Calculated properties

Cu4Se4Ti [I-42m, tetragonal] was studied in GGA-PBEsol, where its computed band-gap energy equals 1.2 eV. When Cu4Se4Ti (cubic, sulvanite-related 2x2x2 superstructure, F-43c) is measured, the band gap is 1.15 eV (film, spectroscopic ellipsometry). AuCsSe3 [C2/c, monoclinic] (sheared by +1.2% between the [001] and [010] axes) was studied in r²SCAN, where its strain energy per atom equals 0.059 meV atom⁻¹ and its shear stress τ equals 0.045 GPa. Within HSE12s, C3TaVW [R3, rhombohedral] is found to have a computed band-gap energy of 0.0 eV. Within PET-OMat-S (machine-learned potential), RbSbZn [F-43m, cubic] is found to have a lowest optical phonon frequency at Γ (imaginary shown as negative) of 90.88 cm^-1.